akimotoite (MgSiO3) [R-3], at 2.5 GPa by MACE-MPA-0 (machine-learned potential) -> volume per atom 9 Å³/atom; vs experimental value: MgSiO3 (R-3) at ambient pressure: volume 8.75 Å³/atom (diffraction)
MnMoN2 [P-6m2], pressure: 3 GPa by SevenNet-l3i5 (machine-learned potential) -> volume per atom 9 Å³/atom
rock-salt scandium antimonide by PET-OMat-S (machine-learned potential) -> volume per atom 26 Å³/atom; vs experimental value: volume 25.05 Å³/atom (diffraction)
CoCu [Pm-3m] by GGA-PBE -> volume per atom 11 Å³/atom
Hf2N5TiZr2 [Immm], -2% (010) biaxial strain by GGA-PBEsol -> volume per atom 11 Å³/atom
SSe2Te2Zn5 [Imm2] by LDA -> volume per atom 23 Å³/atom
Mo2SSe2Te [Pm] by PET-OMat-S+D3(BJ) (machine-learned potential) -> volume per atom 20 Å³/atom
InN8ScY6 [C2/m], +2.25% [001] uniaxial strain by PET-OMat-S (machine-learned potential) -> volume per atom 14 Å³/atom
Ge2Si3Sn [P3m1] by GGA-PBE -> volume per atom 24 Å³/atom
C14GeSn [P-4m2] by GFN1-xTB (tight binding) -> volume per atom 7 Å³/atom
AlCoTi2 [R3m] by PET-OMat-S (machine-learned potential) -> volume per atom 15 Å³/atom
CdZn5O6 [P3m1] by WC -> volume per atom 12 Å³/atom